Calculated properties

Hf2ZrCN2 in I4/mmm, #139 | r2SCAN (remark: doubtful: it includes the strain energy of another functional's geometry) | enthalpy of formation: -1.7 eV per atom
NiPdIn2 in C2/m, #12 | PET-OMat-S (machine-learned potential) | enthalpy of formation: -0.3 eV per atom
ordered W0.5Mo0.5Se1.5Te0.5 in P3m1, #156 | SCAN (remark: doubtful: it includes the strain energy of another functional's geometry) | enthalpy of formation: -0.5 eV per atom
hexagonal pentatantalum trisilicide | PBEsol | enthalpy of formation: -0.6 eV per atom; vs measured: Ta5Si3 (I4/mcm): formation enthalpy = -76 kcal/mol (298 K)
SrBaRu2O6 in P4/mmm | PBEsol | enthalpy of formation: -1.9 eV per atom
W3HfSi5 in Cm | optB88-vdW | enthalpy of formation: -0.1 eV per atom
HfMoRu2N2 in P4mm, #99 | PBE | enthalpy of formation: 0.2 eV per atom
ordered Sn0.5Ge0.25Si0.25O2 in C2, #5 | MACE-MPA-0 (machine-learned potential) | enthalpy of formation: -1.9 eV per atom
ThNi2 in Fd-3m, #227 | AM05 | enthalpy of formation: -0.4 eV per atom
Sr2ScTaO6 in P4/mmm | SevenNet-l3i5+D3(BJ) (machine-learned potential) | enthalpy of formation: -3.2 eV per atom
TaOSe in Cmmm, #65 | r2SCAN | enthalpy of formation: -1.7 eV per atom
C15 CaIr2 in Fd-3m, #227 | PBEsol (remark: doubtful: it includes the strain energy of another functional's geometry) | enthalpy of formation: -0.4 eV per atom
ordered Sr0.5Ca0.5TiO3 in Imm2, #44 | PBEsol | enthalpy of formation: -3.2 eV per atom
ordered W0.5Mo0.5SeTe in P3m1, #156 | revTPSS (remark: doubtful: it includes the strain energy of another functional's geometry) | enthalpy of formation: -0.4 eV per atom
C15 ScAl2 in Fd-3m | PBEsol | enthalpy of formation: -0.5 eV per atom; vs measured: formation enthalpy = -141.6 kJ/mol (reaction calorimetry)
4H-SiC in P63mc | vdW-DF-C09 | enthalpy of formation: -0.3 eV per atom; vs measured: formation enthalpy = -66.6 kJ/mol (4H)
anatase TiO2 in I41/amd | r2SCAN (remark: doubtful: it includes the strain energy of another functional's geometry) | enthalpy of formation: -3.4 eV per atom; vs measured: formation enthalpy = -939.7 kJ/mol (anatase, 298 K)
ordered PdGe0.5Si0.5 in P4mm, #99 | PBEsol | enthalpy of formation: -0.5 eV per atom
PtAl2 (platinum dialuminide) in I4/mmm, #139 | r2SCAN | enthalpy of formation: -0.8 eV per atom; vs measured: PtAl2 (Fm-3m): formation enthalpy = -252 kJ/mol (quoted from the de Boer and Pretorius compilations)
Ca3Ag3PAs2 in P-6, #174 | PBEsol | enthalpy of formation: -0.8 eV per atom
AlB6N7 in Fmm2, #42 | PBE+D3(BJ) | enthalpy of formation: -1.2 eV per atom
In2Sc4BN7 in Imm2, #44 | MACE-MPA-0 (machine-learned potential) | enthalpy of formation: -0.8 eV per atom
Fe3CoPtNi in P3m1, #156 | LDA | enthalpy of formation: 0.0 eV per atom
CSnO4 in P2_1, #4 | PBE | enthalpy of formation: -1.2 eV per atom